Q: What does PET-OMat-S (machine-learned potential) give for Mg2Si2AsP3 (C2)?
A: The energy of formation is -0.4 eV per atom.

Task: estimate the GGA-PBE result for an In2GaAl2P5(11-20) slab (R3m) (8.0 Å slab).
Answer: electron affinity 4.0 eV

Task: estimate the GGA-PBEsol result for a Ga3AlP2As2(0 1 0) slab (Cm) (7.9 Å slab).
Answer: electron affinity 4.2 eV

Task: estimate the GGA-PBE result for the (010) surface of HfTiO4 (P21/m) (5.5 Å film).
Answer: electron affinity 3.8 eV

Task: estimate the vdW-DF-cx result for a rutile-type SiO2(1 0 0) slab (6.3 Å slab).
Answer: calculated band gap 4.7 eV
Experiment gives bulk SiO2 (P42/mnm) an optical gap of 8.75 eV (single crystal, 290 K, optical absorption threshold).

Task: estimate the r²SCAN+D3(BJ) result for a (1 1 0) slab of roquesite (CuInS2) (7.9 Å slab).
Answer: ionization potential 5.2 eV
In the lab, CuInS2 (I-42d) shows an ionisation energy of 5.05 eV.

Q: What does GGA-PBEsol give for Ga2AuBi3 (P6/mmm)?
A: The energy of formation is 0.1 eV per atom.

Task: estimate the MACE-MPA-0 (machine-learned potential) result for Cd2HfZrO6 (R3).
Answer: volume 13 Å³ per atom

Task: estimate the PET-OMat-S (machine-learned potential) result for an As-for-Se substitution (As_Se) (2-fold site) in LiPSe2 (Cc) (+2.4% biaxial strain in the (100) plane (indexed on the ordered cell), 1 in 16).
Answer: substitution energy 0.9 eV

Q: What does DFT-LDA give for Rb4Ca3CdCl12 (Im-3m)?
A: The volume is 28 Å³ per atom.

Q: What does GGA-PBEsol give for In4AsSb3 (P-43m)?
A: The energy of formation is -0.1 eV per atom.

Q: What does r²SCAN give for neutral antisite Li on the Ag sublattice (Li_Ag) in Li3Ag (Fm-3m) (32-atom simulation cell)?
A: The density of states within about 0.4 eV of the Fermi level is 0.356 states/eV per atom.

Q: What does GGA-PBE give for the neutral H interstitial (H_i) in InGaPAs (R3m) (-0.75% biaxial strain in the (0001) plane of the ordered structure, 28-atom supercell)?
A: The calculated widest gap near the Fermi level is 0.204 eV and the calculated gap between filled and empty levels is 0.000 eV.

Q: What does PBE0@PBE give for a zinc-blende GaN(1 1 0) slab (6.4 Å slab)?
A: The calculated smallest direct gap is 3.575 eV.
In the lab, bulk GaN (zincblende, F-43m) shows a band gap of 3.23 eV (direct, modulated photoreflectance).

Q: What does DFT-LDA give for Sc2AlInN4 (P2/m) (remark: doubtful: it includes the strain energy of another functional's geometry)?
A: The energy of formation is -1.7 eV per atom.

Q: What does MACE-MPA-0 (machine-learned potential) give for rock-salt SnSe (Fm-3m)?
A: The energy of formation is -0.4 eV per atom.
Measurements on SnSe (Pnma) find a formation enthalpy of -88.6 kJ/mol, or -0.459 eV/atom.